Calculated properties

PtIrBa2Se6 in #225, at p = 6 GPa | HSE06 | theoretical band gap: 0.0 eV
DyHgPb in F-43m | PBEsol | density: 11.08 g/cm³ | mean distance to the nearest neighbour: 3.028 Å | lattice constant a: 6.992 Å | mean distance from the Hg site to its 8 nearest neighbours: 3.028 Å
CeK3P2S8 in #14 | PBEsol | lattice constant a: 8.922 Å | lattice constant b: 17.00 Å | lattice constant c: 9.460 Å | density: 2.665 g/cm³ | mean distance to the nearest neighbour: 2.341 Å | β of the conventional cell: 90.33 ° [observed: a = 9.121, b = 17.024, c = 9.491 Å (single crystal, 291 K, single-crystal X-ray diffraction, on the paper's own axes)]
chalcopyrite AlAgSe2 | r²SCAN | bulk modulus: 60 GPa
SnCu7 in #225 | r2SCAN-L | volume: 13 Å³ per atom
Mn4MgS3Se2 in #160 | r²SCAN (remark: not the ground state) | bulk modulus: 60 GPa
UPTe in P4/nmm | PBEsol | net moment: 0.5 μB per atom [observed: UPTe (I4/mmm): saturation moment per atom 0.4567 μB (5 K, spontaneous moment from easy-axis magnetisation)]
Lu2O2Cl5 in #65, cell parameters taken from U2O2Cl5 | PBEsol | density of states within about 0.2 eV of the Fermi level: 1.795 states/eV per atom
SnLa2CaO6 in #148 | LDA | hole mass (harmonic mean over directions): 1.272 m_e
ordered TiSi0.5Ge0.5O4 in #51 | PBEsol | mean electron mass: 0.72 electron masses
SnWSe4 in #8 | r²SCAN (remark: doubtful: it includes the strain energy of another functional's geometry) | energy of formation: -0.2 eV per atom
Sc2GeN in P63/mmc | MACE-MPA-0 (machine-learned potential) (remark: without LO-TO splitting) | top optical phonon: 414 cm⁻¹
AlGa2B2P5 in #160, -1% uniaxial strain parallel to [0001] | TM | theoretical band gap: 0.7 eV
TiLi2Ag2S4 in #121 | PBEsol+DMFT | largest lasting moment of a d shell in the paramagnet: 0.038 μB | largest instantaneous moment of a d shell: 1.514 μB
Al2TeS4 in C2/m, +3% shear strain between [010] and [100] | PBEsol+D3(BJ) | theoretical smallest direct gap: 1.683 eV
Al2GaSb3 in #156, P3m1-type order, 33% pairs of dissimilar atoms | r²SCAN | energy of formation: -0.2 eV per atom
AlAg2Ti3 in #123 | EAM (force field) | volume: 18 Å³ per atom
In2CaTe4 in #97 | r²SCAN | hole mass (harmonic mean over directions): 0.498 m_e
WMnB in #127 | PBEsol | lowest optical phonon at the zone centre (negative if imaginary): 136.5 cm⁻¹
AlHgZr2 in #139 | r²SCAN | energy of formation: -0.3 eV per atom
HgCuAgGeTe4 in #1 | r²SCAN | density of states within about 0.4 eV of the Fermi level: 0.246 states/eV per atom
Pb3InPt4La2 in #115 | TASK | density of states within about 0.2 eV of the Fermi level: 0.457 states/eV per atom
Heusler Co2MnSi in #225, ε_biax = +2% in the (111) plane | HSE06 | density of states within about 0.2 eV of the Fermi level: 0.237 states/eV per atom | spin polarisation near the Fermi level: 43.61 % | largest spin moment on one atom: 3.489 μB [observed: unstrained Co2MnSi (Heusler, Fm-3m): ordered moment 3.57 μB (for Mn)]
Zn3Pt5 in #166 | r²SCAN | theoretical band gap: 0.0 eV